DFT results

Crystal  Space group  Case  Theory  Remark  Result  experimental value
ZnPb2O3  P-3m1  -  sX-LDA  -  me* 0.27 m₀  -
Zr2I5Br  Amm2  -  PET-OMat-S+D3(BJ) (machine-learned potential)  -  Voigt–Reuss–Hill shear modulus 9.95 GPa; Young's modulus (Voigt–Reuss–Hill average) 24.44 GPa; νH 0.228  -
C6H2Cl2O4  P21/c  -2% biaxial strain in the (001) plane  rVV10  -  V/N 12.0 A^3/atom  unstrained C6H2Cl2O4 (P21/c): volume = 12.31 Å³/atom (100 K, diffraction)
Nb3VS6Se2  P3m1  -  LDA  -  DOS near EF (about ±0.4 eV) 0.687 states/eV per atom; spin polarization near EF -3.10 %; largest atomic spin magnetic moment 0.712 Bohr magnetons  -
α-quartz SiO2  P3221  +1.5% shear strain between [0001] and [11-20]  GLLB-SC  doubtful: the differences between the cells may be largely numerical noise or rounding  me* 0.55 m₀  SiO2 (amorphous): electron mass = 0.5 m_e (film, tunnelling effective mass, thermally grown thin oxide, Fowler-Nordheim tunnelling)
TiZrRb4P4  I222  -  LDA  -  hole effective mass mh* harmonically averaged over directions 0.351 m₀  -
Ca4Cs4AsPSb2  Aem2  at 1.5 GPa  PET-OMAD-S (machine-learned potential)  -  V/N 35.8 A^3/atom  -
PuB12  Fm-3m  -  PBEsol+D3(BJ)-ATM  -  V/N 7.7 A^3/atom  -
Ag6CaSb2  P4/mmm  -  HSEsol+SOC  -  V/N 21.0 A^3/atom  -
Ga6Mn5  Immm  -  PBEsol  -  DOS near EF (about ±0.4 eV) 0.671 states/eV per atom; spin polarization near EF -36.02 %; largest atomic spin magnetic moment 2.457 Bohr magnetons  -
CrCoFe6  I4/mmm  -  PBEsol  doubtful  theoretical density 8.504 g/cc; average distance from each atom to its closest neighbor 2.415 Å; cell length a 3.932 Å; cell parameter along the c axis 11.26 Å; average nearest-neighbor distance at the 12-coordinate Cr site 2.540 Å  -
AgAlF6  R-3  on the lattice of RhAgF6  r2SCAN  doubtful: a missing or small moment may come from starting with too little spin, or none  DOS near EF (about ±0.2 eV) 1.232 states/eV per atom  -
LiCoFeO3  C2  -  HSE06  -  largest atomic spin magnetic moment 4.162 Bohr magnetons  -
AlCr2LuO6  R3  on the lattice of ScCr2AlO6  PBEsol  -  bulk modulus B 248 GPa  -
NbOBrI2  C2/m  -  HSE06+D3  -  theoretical minimum direct energy gap 1.512 eV  -
C4H5N3O5  P-1  at 1 GPa  HISS  -  theoretical minimum direct energy gap 4.023 eV  -
orthorhombic SiS2  -  +2% uniaxial strain along [001]  SOGGA  -  theoretical energy band gap 2.92 eV  -
Hg7Se5Te2  R3m  -  r2SCAN  -  V/N 31.3 A^3/atom  -
NbZrHfN3  P3m1  -  r2SCAN  -  theoretical density 9.773 g/cc; average distance from each atom to its closest neighbor 2.232 Å; cell length a 3.194 Å; cell parameter along the c axis 7.781 Å; average nearest-neighbor distance at the 6-coordinate Zr site 2.279 Å  -
N  Immm  at 6 GPa  MS0  -  me* 1.33 m₀  -
La3Au3Sb4  I-43d  -  r²SCAN+D4  -  me* 0.30 m₀  -
SnHgSTe  I-4m2  -  SG4  -  V/N 25.2 A^3/atom  -
MoZrSi2C4  P3m1  P3m1 order with 30% unlike pairs  PBEsol  -  V/N 12.2 A^3/atom  -
Ni5Pt2Co  I4/mmm  -  r²SCAN+SOC  -  DOS near EF (about ±0.2 eV) 1.005 states/eV per atom; largest atomic spin magnetic moment 2.089 Bohr magnetons; maximum absolute site-resolved orbital moment m_orb 0.066 Bohr magnetons  -